SevenNet-l3i5 (machine-learned potential) gives FeNi3B3 (space group Cc) (-1.6% biaxial strain in the (001) plane) a volume of 8.5 Å³/atom.

r2SCAN gives AlWN2 (space group P3m1) (+1.2% biaxial strain in the (0001) plane) a strain normal to the (0001) plane of -0.646 %.

r2SCAN predicts that a sheet of ZrPtSe2Te2 has a lattice constant a of 3.869 Å, a lattice constant b of 6.467 Å, a mean distance to the nearest neighbour of 2.620 Å, a height between the outermost atoms of 3.417 Å, a shortest distance from Se to its first shell of neighbours of 2.551 Å and a longest distance from Se to its first shell of neighbours of 2.668 Å.

EAM (force field) predicts that AlCu (space group P-6m2) (-2.25% uniaxial strain along [0001], other dimensions held) (remark: without LO-TO splitting) has a highest zone-center phonon frequency of 310 cm-1.

PBEsol gives Ga3Er (space group Pm-3m) (at 15 GPa) a density of states within about 0.2 eV of the Fermi level of 2.178 states/eV per atom, a mean Fermi velocity of 1.218 10⁵ m/s, a spin polarisation near the Fermi level of -88.68 % and a largest spin moment on one atom of 2.513 μB.

PBEsol predicts that InScN2 (space group R-3m) has a computed band gap of 0.96 eV.

PBEsol gives NiRu (space group P4/mmm) a formation energy of 0.16 eV/atom.

PET-OMat-S (machine-learned potential) predicts that Cd8SSe4Te3 (space group P3m1) has a volume of 31.7 Å³/atom.

PBE gives Ga7P5As2 (space group R3m) a formation energy of -0.39 eV/atom.

r2SCAN predicts that NiTiHf2Si4 (space group Pm) has a formation energy of -0.54 eV/atom.

PBE gives Na6S5O (space group P31m) (-1.5% biaxial strain in the (0001) plane) (remark: doubtful) a mean electronic relative permittivity of 3.645 and a long-wavelength refractive index (mean over directions) of 1.909.

In the lab, GaAs0.6P0.4 (alloy, F-43m) shows a band gap of 1.91 eV (300 K). optB88-vdW gives Ga5P2As3 (space group R3m) a computed band gap of 0.74 eV.